Q: What does r2SCAN+rVV10 give for K3AgCl4 in R3m?
A: The ε(0) is 5.

Task: estimate the r²SCAN result for triclinic HgPbP2Se6 in P-1.
Answer: ε(0) 17

In the lab, ScNdO3 (Pnma) shows a static permittivity of 24.6 (capacitance at room temperature).
Task: estimate the r²SCAN result for orthorhombic perovskite ScNdO3.
Answer: ε(0) 24

Q: What does r²SCAN give for monoclinic Ti15Nd14O39S12 in C2?
A: The ε(0) is 85.

When Y2O2S (P-3m1) is measured, the static permittivity is 18 (approximate value).
Task: estimate the r²SCAN result for hexagonal Y2O2S in P-3m1.
Answer: ε(0) 13

Task: estimate the HSE06 result for CaZnSi in F-43m.
Answer: ε(0) 17

Task: estimate the r2SCAN+rVV10 result for Be(N3)Cl in Pmma.
Answer: ε(0) 5

Task: estimate the r²SCAN result for trigonal ScLiS2 in P3m1.
Answer: ε(0) 13

Q: What does r²SCAN give for sulvanite NbCu3Se4 in P-43m?
A: The ε(0) is 7.

Q: What does r2SCAN+rVV10 give for rhombohedral TlKRb2Cl4 in R-3m?
A: The ε(0) is 11.

Q: What does r²SCAN give for α-ZnP2O6?
A: The ε(0) is 7.

Task: estimate the r²SCAN result for BaLa2S4 in I-42d.
Answer: ε(0) 22

Task: estimate the r²SCAN result for tetragonal ZnThPN in P4/nmm.
Answer: ε(0) 34

Q: What does r²SCAN give for tetragonal Re2CaO8 in P4/nnc?
A: The ε(0) is 5.

Task: estimate the r2SCAN+rVV10 result for tetragonal Al2PdS4 in I4/m.
Answer: ε(0) 9

Task: estimate the r2SCAN+rVV10 result for Hg(CN)2 in I-42d.
Answer: ε(0) 8